DFT results

When Ge4SeTe3 (Pmc2_1, #26) ((001) in-plane biaxial strain of +1.5%) is calculated with rev-vdW-DF2, the theoretical smallest direct gap is 0.635 eV.

When InPt2Ca2 (C2/c, #15) ((100) in-plane biaxial strain of +1.5%) is calculated with DFT-HSE06, the theoretical band gap is 0.0 eV.

We ran PBEsol+DMFT on Au4V (C2/m, #12) ((100) in-plane biaxial strain of +2%) and found that its largest lasting moment of a d shell in the paramagnet is 2.871 μB and its largest instantaneous moment of a d shell is 3.161 μB.

We ran SevenNet-0 (machine-learned potential) on Zn3Hg2Se3Te2 (R3m, #160) and found that its elastic constant C44 is 11.82 GPa, its Poisson's ratio (Hill average) is 0.359, its longitudinal speed of sound in a polycrystal is 3.109 km/s, its transverse speed of sound in a polycrystal is 1.457 km/s and its elastic Debye temperature is 159.5 K.

We ran PET-OMat-S (machine-learned potential) on BiFeCa2O6 (C2/m, #12) (remark: not the ground state) and found that its bulk modulus is 128 GPa.

When PbCu2Te3 (Imm2, #44) (pressure: 2 GPa) is calculated with DFT-PBEsol, the elastic Debye temperature is 148.8 K.

When CrHfZr4N6 (C2/m, #12) is calculated with DFT-HSE06, the net moment is 0.1 μB/atom.

When SnHf2S4Se2 (P3m1, #156) is calculated with r2SCAN+D3(BJ), the theoretical smallest direct gap is 1.646 eV.

When Ni2PtRuGe2 (P4mm, #99) is calculated with DFT-r2SCAN, the net moment is 0.2 μB/atom.

When Rb2MgMnF6 (P4/mmm) (+1.5% biaxial strain in the (001) plane) is calculated with HSE06+BSE (remark: not the ground state), the binding energy of the lowest direct exciton is 2.042 eV and the refractive index at 589 nm with excitons is 1.468.

We ran DFT-HSE06 on Al6NiPtTi4 (Imm2, #44) (+1% biaxial (001) strain at constant perpendicular cell length) and found that its theoretical band gap is 0.0 eV.

When ZnRh7 (Fm-3m, #225) is calculated with DFT-PBEsol, the lowest optical phonon at the zone centre (negative if imaginary) is 115.9 cm⁻¹.

When hafnium(IV) telluride (HfTe2) (P6_3mc, #186) is calculated with WC, the density of states within about 0.2 eV of the Fermi level is 0.281 states/eV per atom.

When antiperovskite InTi3N (+2.4% biaxial (111) strain at constant perpendicular cell length) is calculated with DFT-r2SCAN, the energy relative to the unstrained cell is 16.16 meV/atom and the mean in-plane stress, positive in tension is 7.384 GPa.

Measurements on unstrained Fe3Si (DO3 ordered, Fm-3m) find an ordered moment of 1.35 μB (for Fe, polarized neutron diffraction). We ran DFT-HSE06 on Fe3Si (Fm-3m) (-4.5% uniaxial strain along [111], other dimensions held) and found that its density of states within about 0.2 eV of the Fermi level is 0.263 states/eV per atom, its spin polarisation near the Fermi level is -11.70 % and its largest spin moment on one atom is 2.905 μB.

When LaSiBi2 (P4/mmm, #123) is calculated with r2SCAN+rVV10 (remark: doubtful), the density of states within about 0.2 eV of the Fermi level is 0.621 states/eV per atom and the mean Fermi velocity is 6.941 10⁵ m/s.